| formula | symmetry | system | functional | remark | result | experiment |
|---|---|---|---|---|---|---|
| zirconium monogermanide | #63 | - | WC | - | density of states within about 0.2 eV of the Fermi energy 0.357 states/eV per atom; ⟨vF⟩ 4.163 10⁵ m/s | - |
| MgPb2SnS4 | #10 | - | HSE06 | - | ΔEf -0.7 eV per atom | - |
| lithium indium oxide | #156 | - | PET-OMAD-S (machine-learned potential) | - | elastic constant C44 17.91 GPa; VRH Poisson's ratio 0.329; aggregate compressional wave velocity VP 5.337 km/s; isotropic aggregate VS 2.695 km/s; Debye temperature from elastic wave velocities 395.5 K | - |
| KTl2TaO4 | #8 | - | HSE06 | - | theoretical bandgap energy 3.8 eV | - |
| CdPd5As | #123 | - | OFR2 | - | density of states within about 0.2 eV of the Fermi energy 0.363 states/eV per atom | - |
| ordered ZnYCuAs1.5P0.5 | #8 | - | PET-OMAD-S (machine-learned potential) | - | frequency of the lowest Γ-point optical mode (negative values denote imaginary frequencies) 56.49 cm-1 | - |
| La3SbAs2 | Immm | - | HSE06 | - | ΔEf -1.7 eV per atom | - |
| Pb2TeBr2 | #166 | - | optB88-vdW | - | elastic constant C13 16.62 GPa; elastic constant C33 26.07 GPa; elastic constant C44 13.62 GPa; VRH Poisson's ratio 0.286 | - |
| ScAgZnAl | #216 | - | HSE06 | - | frequency of the lowest Γ-point optical mode (negative values denote imaginary frequencies) 120.0 cm-1 | - |
| NbRuNiCu | Pmmm | - | vdW-DF2 | doubtful: the average over energy may be far from the value at the Fermi level itself, and can even change the other way | density of states within about 0.2 eV of the Fermi energy 0.363 states/eV per atom | - |
| Cd2SnS2Se | #156 | same cell size and shape as Pb2SnS2Se | PET-OMat-S (machine-learned potential) | doubtful: a control may not isolate what it is meant to, or may not be quite as described; without LO-TO splitting | highest-frequency Γ mode without LO–TO splitting 218 cm-1 | - |
| Al4BiAsSb2 | #160 | - | PET-OMAD-S (machine-learned potential) | - | volume per atom 28 Å³ per atom | - |
| Cu2HfS3 | #11 | - | PBEsol | - | volume per atom 18 Å³ per atom | - |
| ordered CdS0.5Se0.5 | #115 | biaxial ε∥ = +1.5%, (110) plane | r2SCAN | - | εzz (z normal to the (110) plane) -2.262 % | - |
| Al2B3P4N | #160 | - | PBEsol | - | volume per atom 13 Å³ per atom | - |
| Ni5Ge | #65 | - | PBEsol | - | ΔEf -0.2 eV per atom | - |
| EuLaZn3In | #156 | - | HSE03 | - | frequency of the lowest Γ-point optical mode (negative values denote imaginary frequencies) 57.66 cm-1 | - |
| MnAlGe | I4mm | - | LDA | - | ΔEf -0.2 eV per atom | - |
| IrGe | #62 | same cell size and shape as IrSi | r2SCAN | - | average nearest-neighbor distance ⟨dNN⟩ 2.438 Å; average distance from the Ge site to its 8 nearest neighbors 2.542 Å | - |
| vanadium monosulfide | #62 | - | MS-PBEl | - | volume per atom 14 Å³ per atom | volume = 14.11 Å³/atom (diffraction) |
| RhPtGe | #216 | - | SCAN | doubtful: it includes the strain energy of another functional's geometry | ΔEf -0.6 eV per atom | - |
| Nb2Si3C5 | #156 | - | MACE-MPA-0 (machine-learned potential) | - | elastic constant C44 61.38 GPa; VRH Poisson's ratio 0.306; aggregate compressional wave velocity VP 7.505 km/s; isotropic aggregate VS 3.966 km/s; Debye temperature from elastic wave velocities 573.9 K | - |
| Ti4AlSn | #12 | - | PET-OMAD-S (machine-learned potential) | without LO-TO splitting | highest-frequency Γ mode without LO–TO splitting 299 cm-1 | - |
| ε-FeSi-type nickel monosilicide | - | +2.4% uniaxial deformation along [001], cell otherwise fixed | HSE06 | - | density of states within about 0.2 eV of the Fermi energy 0.234 states/eV per atom; strain energy 3.793 meV/atom; applied uniaxial stress (σ > 0 for tension) 4.470 GPa | - |